Crystal; Symmetry; expt.; Theory; Mean atomic volume [Å³/atom]
LiNO3·H2O; Imm2; -; vdW-DF3-opt2; 9.4
La-Au compound La3Au; Cmcm; -; r²SCAN; 32.1
magnesium zirconium nitride (MgZr2N3); I4/mmm; -; r²SCAN; 11.6
post-perovskite CaPtO3; -; volume = 11.40 Å³/atom (diffraction); r²SCAN; 11.4
potassium lead chloride; I4/mcm; KPb2Cl5 (P21/c): volume = 27.44 Å³/atom (diffraction); r2SCAN+rVV10; 26.8
low kalsilite (KAlSiO4); -; volume = 14.35 Å³/atom (diffraction); r2SCAN+rVV10; 14.2
Pt-Ga compound Pt2Ga; Fm-3m; Pt2Ga (Pmma): volume = 14.74 Å³/atom (diffraction); r²SCAN; 16.4
rhenium monocarbide; Pm-3m; -; GGA-PBE; 11.7